Simulation summary

AM05 run on Sc5NiN6 [P-3m1] finished: maximum atom-resolved spin moment = 0.545 Bohr magnetons
Tersoff (force field) run on ordered Si0.25Ge0.75 [P3m1], +3% biaxial strain in (0001), no Poisson relaxation finished: E(ε) − E(0) = 23.78 meV per atom, mean biaxial stress (tension positive) = 5.418 GPa
DFT (PBEsol) run on ordered FeS0.5Se0.5 [P21/m], [100] axis strained uniaxially by -1% finished: magnetization M = 0.0 μ_B/atom
MACE-MPA-0 (machine-learned potential) run on SRO [Cmcm] finished: volume = 13 Å3/atom [measured: SrRuO3 (Pnma): volume 12.08 Å³/atom (diffraction)]